DFT results

Task: estimate the DD-r2SCANH result for BiMg2O6Y in R3.
Answer: computed smallest direct gap 4.529 eV

Q: What does mBJ give for KRhSe2 in R-3m (+2% [0001] uniaxial strain)?
A: The hole mass (harmonic mean over directions) is 1.487 m_e.

Task: estimate the HSE06 hybrid DFT result for BaZnS2O8 in P-3.
Answer: electron effective mass 0.51 m_e

Task: estimate the r2SCAN meta-GGA result for ordered Zn0.25Cd0.75S in P-43m.
Answer: volume 23.9 Å³/atom

Q: What does PET-MAD-S 1.6 (machine-learned potential) give for RaPdCl6 in R-3m?
A: The lowest optical phonon at the zone centre (negative if imaginary) is -27.17 cm⁻¹.

Task: estimate the r2SCAN+rVV10 result for Ca2I6Mn in P-31m.
Answer: shear modulus (Hill average) 8.19 GPa, Young's modulus (Hill average) 20.48 GPa, elastic constant C11 36.98 GPa, elastic constant C12 9.80 GPa, elastic constant C13 5.20 GPa and elastic constant C33 17.91 GPa

Task: estimate the r2SCAN meta-GGA result for Al2As3In5Sb4 in R3m.
Answer: formation energy -0.31 eV/atom

Task: estimate the r2SCAN+D3(BJ) result for xenon in Im-3m (shear strain of +2.4% between the [001] and [110] directions).
Answer: computed band gap 6.90 eV
In experiments on unstrained Xe (solid), the band gap is 9.3 eV (at normal density).

Task: estimate the HISS result for GaPd9Sc2 in P4/mmm.
Answer: density of states within about 0.4 eV of the Fermi level 0.376 states/eV per atom

Q: What does MACE-MPA-0 (machine-learned potential) give for CoGaV2 in Immm (remark: doubtful: it relaxed to a cell whose proportions differ from the given one's by over 8%)?
A: The volume is 12.7 Å³/atom.

Q: What does r2SCAN meta-GGA give for GeHf2 in I4/mcm (uniaxial strain ∥ [001]: +1.5%, transverse dimensions constant) (remark: doubtful)?
A: The density of states within about 0.2 eV of the Fermi level is 0.362 states/eV per atom.

Q: What does r2SCAN+D3(BJ) give for monoclinic benzene (C6H6) (under an applied pressure of 2 GPa)?
A: The volume is 8.0 Å³/atom.
Measurements on C6H6 (P21/c) at ambient pressure find a volume of 8.58 Å³/atom (296 K, diffraction).

Task: estimate the DFT (PBEsol) result for CrHf2Zn in P4/mmm.
Answer: elastic constant C13 106.0 GPa, elastic constant C33 163.0 GPa, elastic constant C44 49.34 GPa, Poisson's ratio (Hill average) 0.335, longitudinal speed of sound in a polycrystal 4.138 km/s and transverse speed of sound in a polycrystal 2.062 km/s

Q: What does HSE06 hybrid DFT give for CuNbO3 in P21/c (under biaxial strain of +2% in the (001) plane, other dimensions fixed)?
A: The computed band gap is 1.98 eV.
In the lab, unstrained CuNbO3 (monoclinic, C2/m) shows a band gap of 2.0 eV.

Q: What does r2SCAN meta-GGA give for H6MgSr2 in P-3m1 (-1% [11-20] uniaxial strain)?
A: The volume is 12.0 Å³/atom.

Task: estimate the PET-OMat-S (machine-learned potential) result for Sn3Cd4S3Se4 in R3m (remark: without LO-TO splitting).
Answer: highest zone-center phonon 219 cm-1